Computed values

Task: estimate the HSE06 result for AlAgS$_2$ [P3m1, trigonal].
Answer: theoretical bandgap 2.86 eV
Experiment gives AlAgS2 (I-42d) a band gap of 3.19 eV (the energy of the direct band-edge exciton, at 300 K, by thermoreflectance spectroscopy, on a single crystal).

Q: What does PBEsol give for AgSr$_2$O$_2$Br [R$\bar{3}$m, rhombohedral]?
A: The volume is 22.7 Å³/atom.

Task: estimate the PBEsol result for MgGe$_2$S$_2$Se [Immm, orthorhombic].
Answer: average electron effective mass 0.17 mₑ

Q: What does r2SCAN+SOC give for Cu3Sn [P63/mmc] (+2% biaxial strain in the (0001) plane)?
A: The density of states N(E) averaged over approximately E$_F$ ± 0.2 eV is 0.277 states/eV per atom and the half-trace of the in-plane stress tensor (compression negative) is 3.076 GPa.

Q: What does optPBE-vdW give for Cu$_2$AuPS$_4$ [I$\bar{4}$2m, tetragonal]?
A: The volume is 19.1 Å³/atom.

Task: estimate the HSE06 result for MgS [P4$_2$/mnm, tetragonal].
Answer: theoretical bandgap 4.49 eV

Task: estimate the SCAN result for RuZrHfN$_3$ [P3m1, trigonal] (remark: doubtful: it includes the strain energy of another functional's geometry).
Answer: formation energy per atom -1.24 eV per atom

Task: estimate the r²SCAN result for CdPb$_4$Te$_3$Se$_2$ [C2/m, monoclinic].
Answer: highest zone-center phonon frequency of the computed cell 132.9 1/cm